Simulation summary

According to HSE06, α-MoCl₃ (C2/m) has a largest atomic spin magnetic moment of 2.240 Bohr magnetons. According to HSE06, orthorhombic CaAg (Cmcm) (constrained to the YAg lattice) has an electronic DOS in a window of about ±0.2 eV centered on the Fermi energy of 0.473 states/eV per atom and a Fermi velocity averaged over the Fermi surface of 6.762 10⁵ m/s. At the PBEsol level, cubic InSnSb (F-43m) shows a cell volume per atom of 31.2 Å3/atom. At the PET-OMat-S (machine-learned potential) level, tetragonal BeMgZn₂S₄ (P-42m) (ε_biax = -0.5% in the (100) plane) shows an energy difference ΔE with respect to the unstrained lattice of 0.280 meV/atom and an average in-plane stress (tensile positive) of -0.470 GPa. According to PBEsol, CuGeF6 (P-1) has a calculated band gap of 0.34 eV. According to HSE06, chalcopyrite MgSiAs₂ has an a of 5.920 Å, a length of lattice vector c of 10.69 Å, a mass density of 3.585 g/cm^3, a mean nearest-neighbour distance of 2.424 Å and a mean separation ⟨d⟩ between silicon and its 4 closest neighbors of 2.358 Å. In experiments on MgSiAs2 (I-42d), a = 5.908, c = 10.6 Å. At the r²SCAN level, orthorhombic Ti₆NbMo₂Ni₃ (Cmmm) shows a mean separation ⟨d⟩ between molybdenum and its 14 closest neighbors of 2.868 Å. According to PBEsol+D3(BJ), wurtzite LiCl has a cell volume per atom of 19.7 Å3/atom. When LiCl (Fm-3m) is measured, the volume is 17.00 Å³/atom (diffraction). At the r2SCAN+D3(BJ) level, trigonal TaZr₂S₅Se (P3m1) shows a c33 of 40.99 GPa, a c44 of 8.70 GPa and a ν_VRH of 0.267. According to GW (G0W0 from r2SCAN), orthorhombic CsLiAuBi (Ama2) has a calculated min. direct gap of 0.746 eV. At the PET-OMat-S (machine-learned potential) level, rhombohedral V₂O₃ (ε_biax = -1% in the (11-20) plane) (remark: doubtful: it relaxed to a cell whose proportions differ from the given one's by over 8%) shows a min. optical phonon freq. at Γ (imag. as negative) of 210.6 cm^-1. According to HSE06, Al3PAsSb (Cm) (at 0.5 GPa) has a cell volume per atom of 23.8 Å3/atom. According to r²SCAN, rhombohedral LiScAlBiO₆ (R3) (uniaxial strain ∥ [1-100]: +3%) has a length of lattice vector c of 13.77 Å, a mass density of 5.741 g/cm^3, a mean nearest-neighbour distance of 1.970 Å, a distance from aluminum to the closest atom in its first coordination shell of 1.890 Å, a largest Al–ligand distance in the first coordination shell of 1.988 Å and a ⟨ε_⊥⟩ of -0.828 %. At the SevenNet-0 (machine-learned potential) level, cubic InTaO₄ (F-43m) (remark: without LO-TO splitting) shows a top zone-centre optical mode of 1015 cm^-1. When InTaO4 (P2/c) is measured, the highest zone-centre phonon is 829 cm⁻¹ (powder, Raman scattering). At the r²SCAN level, orthorhombic ZrTi₂O (Cmmm) shows a formation energy from the elements of -1.57 eV atom⁻¹. According to r2SCAN+D3(BJ)-ATM, trigonal K₃LuNb₂O₈ (P-3m1) (remark: doubtful) has a directionally averaged hole effective mass (harmonic mean) of 4.062 m_e. At the PBEsol level, Mg2ZnAl6 (C2/m) shows a cell volume per atom of 18.2 Å3/atom. According to PET-OMat-S+D3(BJ) (machine-learned potential), tetragonal Al₃BN₂P₂ (P-4m2) has a min. optical phonon freq. at Γ (imag. as negative) of 168.6 cm^-1. At the BLYP+D3(BJ) level, rhombohedral LiN₃ (R-3m) (remark: without LO-TO splitting) shows a top zone-centre optical mode of 2109 cm^-1. In experiments on LiN3 (C2/m), the highest zone-centre phonon is 2092 cm⁻¹ (infrared-active asymmetric azide stretch). At the PET-MAD-S 1.6+D3(BJ) (machine-learned potential) level, InCu2PSe4 (I-42m) shows a cell volume per atom of 23.6 Å3/atom. According to HSE06, tetragonal RbAgH₃ (I4/mmm) has a min. optical phonon freq. at Γ (imag. as negative) of 50.38 cm^-1. According to r²SCAN, tetragonal MoRh₂Cu (I4/mmm) (remark: without LO-TO splitting) has a top zone-centre optical mode of 223 cm^-1. At the r²SCAN level, hexagonal ScCuIn (P6₃/mmc) shows a formation energy from the elements of -0.40 eV atom⁻¹. According to PBEsol, triclinic Mg₅ZnTe₂SSe₃ (P1) has an electron effective mass of 0.18 m_e. At the r²SCAN level, rhombohedral PdPbF₆ (R-3) (ε_biax = -1% in the (0001) plane) shows a mass density of 5.820 g/cm^3, a mean nearest-neighbour distance of 1.985 Å, a distance from lead to the closest atom in its first coordination shell of 2.461 Å, a largest Pb–ligand distance in the first coordination shell of 2.461 Å and an ε_⊥ (normal to the (0001) plane) of 0.839 %. At the MACE-MPA-0 (machine-learned potential) level, Sr2PbO4-type Cd₂SnO₄ (+2.4% (100) biaxial strain, out-of-plane dimension fixed) (remark: without LO-TO splitting) shows a top zone-centre optical mode of 551 cm^-1. According to PBEsol, rhombohedral Sc₃InYN₅ (R3m) has a cell volume per atom of 12.0 Å3/atom. According to PBEsol, orthorhombic WPdPt (Cmcm) (constrained to the WPdNi lattice) has a min. optical phonon freq. at Γ (imag. as negative) of 101.8 cm^-1. At the PET-OMat-S (machine-learned potential) level, tetragonal ZnTi₂Mo (P4/mmm) shows a formation energy from the elements of -0.21 eV atom⁻¹. According to r²SCAN, orthorhombic InScO₃ (Imma) has a cell volume per atom of 12.2 Å3/atom. According to TM, FrCs3Br4 (Cmmm) (remark: doubtful) has a directionally averaged hole effective mass (harmonic mean) of 1.628 m_e. According to r²SCAN, tetragonal HfRhPtAl (I-4m2) (remark: doubtful) has a Drude plasma frequency for light polarized in the basal plane of 1.949 eV, an intraband plasma frequency ω_p (E ∥ c) of 3.607 eV and a resistivity–mean free path product in the basal plane of 65.60 10⁻¹⁶ Ω m².